First-principles data

Ti₂NaO₄ (Fd-3m) by HSE06 -> computed E_gap 0.0 eV
TiGeSi₂O₈ (Pm) by rigid-ion Morse (force field) -> frequency of the lowest Γ-point optical mode (negative values denote imaginary frequencies) 112.0 cm-1
LiScInAl (Pmmm) by PET-OMAD-S (machine-learned potential) (remark: doubtful: it relaxed to a cell whose proportions differ from the given one's by over 8%) -> E_form -0.3 eV per atom
CaIrAlO6 (P-31c) by SevenNet-0 (machine-learned potential) -> compression modulus 89 GPa
V₂ZnS₆ (C2/m) by rev-vdW-DF2 (remark: doubtful) -> DOS near E_F (about ±0.2 eV) 0.523 states/eV per atom
Sn₂Cu₅Au (Pmm2) by r2SCAN -> computed E_gap 0.0 eV
strontium trisulfide (SrS₃) (Aea2), (001) biaxial strain, ε = +2.4% by SevenNet-l3i5 (machine-learned potential) (remark: doubtful: it relaxed to a cell whose proportions differ from the given one's by over 8%) -> E(ε) − E(0) 4.080 meV per atom, average of the two in-plane principal stresses (tension taken as positive) 1.047 GPa
MgMoTiC (P6₃mc) by r2SCAN -> DOS near E_F (about ±0.2 eV) 0.585 states/eV per atom
LaInOSe2 (P4/nmm) by r2SCAN -> volume 23 Å^3/atom
Ru₂Sc₄Li (R-3m) by HISS -> computed E_gap 0.0 eV
CuPo (F-43m) by optB88-vdW -> compression modulus 46 GPa
MnIr₅Hf₂ (Amm2) by BEEF-vdW (remark: doubtful: it includes the strain energy of another functional's geometry) -> E_form -0.7 eV per atom
barium aluminum niobate (Ba₂AlNbO₆) (Fm-3m) by r2SCAN -> orientationally averaged effective hole mass (harmonic average) 1.177 m0
antiperovskite SnBa₃O, (110) biaxial strain, ε = +1.2% by rSCAN -> volume 33 Å^3/atom [lab value: unstrained SnBa3O (Pm-3m): volume 32.34 Å³/atom (diffraction)]
iridium monosilicide (IrSi) (P2₁/c), (001) biaxial strain, ε = -1.2% by PBEsol -> DOS near E_F (about ±0.2 eV) 0.103 states/eV per atom, E(ε) − E(0) 5.032 meV per atom, average of the two in-plane principal stresses (tension taken as positive) -4.937 GPa
Ga₂InBP₄ (P-4m2) by HSE06 -> computed E_gap 1.2 eV
NbP2 (C2/m), +3% biaxial strain in the (001) plane by WC -> E(ε) − E(0) 25.19 meV per atom, average of the two in-plane principal stresses (tension taken as positive) 8.148 GPa
MgZnLa2In2 (Immm) by HSE06 -> DOS near E_F (about ±0.2 eV) 0.771 states/eV per atom, Hill shear modulus 30.17 GPa, Young's modulus (Voigt–Reuss–Hill average) 74.85 GPa, Poisson's ratio (Hill) 0.240, longitudinal sound velocity v_l (polycrystalline) 3.860 km s⁻¹, isotropic aggregate V_S 2.257 km s⁻¹
half-Heusler RhUSb by PBEsol -> DOS near E_F (about ±0.2 eV) 2.107 states/eV per atom, mean magnitude of the group velocity on the Fermi surface 0.529 10⁵ m/s, spin polarisation near the Fermi level 99.51 %, Hill shear modulus 39.93 GPa, Young's modulus (Voigt–Reuss–Hill average) 109.0 GPa, second-order elastic constant C11 208.4 GPa
Co₂LiSbSe₄ (I-42m), (001) biaxial strain, ε = -0.5% by r2SCAN -> perpendicular strain ε_⊥ along the (001) normal 0.664 %
trinickel silicide (Ni₃Si) (Pm-3m), (110) biaxial strain, ε = +2% by HSE06 -> DOS near E_F (about ±0.2 eV) 0.327 states/eV per atom, mean magnitude of the group velocity on the Fermi surface 1.966 10⁵ m/s, E(ε) − E(0) 11.06 meV per atom, average of the two in-plane principal stresses (tension taken as positive) 8.203 GPa
C₄H₆O₂S₂ (P-1) by SevenNet-0+D3(BJ) (machine-learned potential) (remark: doubtful: it relaxed to a cell whose proportions differ from the given one's by over 8%) -> E_form -0.4 eV per atom
CoI₃ (C2/m), uniaxially strained by -0.8% along [010] by SCAN0 -> computed E_gap 2.5 eV
Al₅In₂Sb₆As (R3m), (0001) biaxial strain, ε = -4.5% by HSE06 -> volume 28 Å^3/atom